| Formula | Space group | Case | Theory | Remark | Result | measured |
|---|---|---|---|---|---|---|
| SnAgCa$_{4}$N$_{2}$ | Amm2 | - | PBEsol | - | V/N 21 A^3/atom | - |
| BS | Fmm2 | - | LDA | - | computed band gap 1.8 eV | BS (rhombohedral layered r-BS, R-3m): band gap 3.1 eV (powder, 300 K, UV-visible absorption spectroscopy) |
| SnGa4Te7 | Pc | - | HSE06 | doubtful | effective mass of electrons 0.31 m0 | - |
| HfCoNi4 | F-43m | - | PBEsol+DMFT | - | maximum long-time d-shell magnetic moment in the paramagnetic phase 1.536 μ_B; maximum instantaneous local moment of a d shell 1.813 μ_B | - |
| Cd$_{3}$MgTe$_{4}$ | Pm$\bar{3}$m | - | HSE06 | - | E$_{form}$ -0.5 eV/atom | - |
| PdCo$_{3}$Fe$_{4}$ | I4/mmm | - | PBEsol | - | E$_{form}$ 0.0 eV/atom | - |
| Co5Al7 | Amm2 | +3% shear strain between [100] and [010] | HISS | - | computed band gap 0.0 eV | - |
| Ir$_{2}$Ta | P6$_{4}$22 | - | r2SCAN | - | V/N 16 A^3/atom | - |
| Zn$_{3}$Lu$_{2}$Si | Fmmm | - | PBEsol | without LO-TO splitting | ω$_{max}$(Γ) 329 1/cm | - |
| Pt3Ni3Zn2 | Pmmm | - | optB86b-vdW+SOC | - | DOS near E$_{F}$ (about ±0.2 eV) 1.016 states/eV per atom; highest spin moment of any atom 0.406 μ_B; largest orbital moment magnitude on any atom 0.044 μ_B | - |
| PCl$_{2}$ | P$\bar{1}$ | - | vdW-DF-C09 | - | E$_{form}$ -0.8 eV/atom | - |
| SnCa$_{2}$O$_{4}$ | Fddd | fixed Sr$_{2}$SnO$_{4}$ cell | HSE06 | - | computed min. direct gap 3.756 eV; median optical transition energy E$_{med}$ 9.329 eV | unstrained SnCa2O4 (Pbam): band gap 5.05 eV |